Crystal  Symmetry  System  Theory  Remark  Electron affinity [eV]  experiment
monoclinic indium(II) selenide  -  sheet, N = 2 layers  PBE+D3(BJ)  -  3.99  InSe (layered, R3m): electron affinity 4.45 eV (few layers)
4H-germanium  -  (0001) facet, H-passivated thin film, t = 6.7 Å  DFT (LDA)  -  4.09  -
trigonal CaMg2Sb2  P-3m1, #164  (10-11) facet, slab thickness = 14.2 Å  DFT (r2SCAN)  -  3.93  -
trigonal Tl2TiF6  P-3m1, #164  (11-20) facet, slab thickness = 8.8 Å  DFT (r2SCAN)  -  4.10  -
Mo2S3Se  Pm  sheet, 2 layers  r²SCAN+D3(BJ)  doubtful  4.91  -
rhombohedral Ga2Al3P4As  R3m, #160  (11-20) facet, slab thickness = 7.8 Å  DFT-PBEsol  -  4.36  -
tetragonal ordered PbS0.5Se0.5  P4mm, #99  (1 1 0) facet, slab thickness = 15.3 Å  DFT (r2SCAN)  -  3.54  -
rhombohedral ordered AlP0.5As0.5  R3m, #160  (11-20) facet, slab thickness = 9.9 Å  DFT-PBE  -  4.58  -
α-tin(II) selenide  -  sheet, N = 2 layers  r²SCAN+rVV10  -  3.49  SnSe (orthorhombic (GeS-type, Pnma)): electron affinity 4.03 eV ((100) face, photoemission plus optical absorption)
α-PbO2-type tin(IV) oxide  Pbcn, #60  (0 0 1) facet, slab thickness = 7.9 Å  DFT (LDA)  -  6.95  SnO2 (P42/mnm): electron affinity 4.8 eV
WMoSe4  C2/m  sheet, 2 layers  r²SCAN+D3(BJ)  -  3.88  -
monoclinic WMoSe3Te  C2/m, #12  sheet, N = 2 layers  DFT-PBE  -  3.56  -